rutile IrO₂, Ta_{Ir} defect, 1 in every 8 substituted by PBEsol => lattice parameter a 4.535 Å, lattice parameter c 3.149 Å, average distance from the dopant site to its 6 nearest neighbors 1.980 Å, ΔV/V (per-atom volumes) 1.726 %
(0001)-oriented trigonal LiAg₂ surface [No. 164], t_film = 20.5 Å by PBEsol => DOS within ~0.2 eV of E_F 0.284 states/eV per atom
gamma-GaSe [R3m], sheet, 1 layer by HSE06@PBE => calculated lowest direct bandgap 3.009 eV; vs expt.: GaSe (R3m): band gap = 3.0 eV (film, doped, 2 layers, 77 K, Scanning tunnelling spectroscopy)
trigonal TiS₂ [No. 164], Hᵢ[0] defect, 27-atom host supercell, S-rich regime by PBE+D3(BJ) => ΔE_f 0.25 eV
(100)-oriented tetragonal LaZnSbO surface [No. 129], t_film = 4.2 Å by optB88-vdW => ionization potential 3.56 eV
(111)-oriented cuprite Cu₂O surface, t_film = 4.9 Å by PBEsol => CBM depth below vacuum 4.44 eV; vs expt.: Cu2O (cuprite, Pn-3m): electron affinity = 3.1 eV (300 K, approximate)
(112̄0)-oriented rhombohedral In₃Ga₂P₂As₃ surface [No. 160], t_film = 8.2 Å by r2SCAN => surface energy σ 0.59 J/m2
HfO2 [P42/nmc], (100) surface, 5.4 Å film by HSE06@PBE => calculated lowest direct bandgap 4.187 eV; vs expt.: bulk HfO2 (phase not stated): smallest direct gap = 5.9 eV
(100)-oriented orthorhombic Ge₂Si surface [No. 74], H-capped slab of thickness 5.9 Å by LDA => ionization potential 4.44 eV
CeFeCoP2 [I-4m2] by PBEsol => DOS within ~0.2 eV of E_F 1.272 states/eV per atom
tetragonal ordered Mg₀.₅Zn₀.₅Ag₃ [No. 123], Cd_{Mg} defect, 1 in every 4 substituted by PET-OMat-S (machine-learned potential) => substitutional energy 0.46 eV
(010)-oriented monoclinic Te₂GeO₆ surface [No. 14], t_film = 6.9 Å by PBEsol => ionization potential 6.67 eV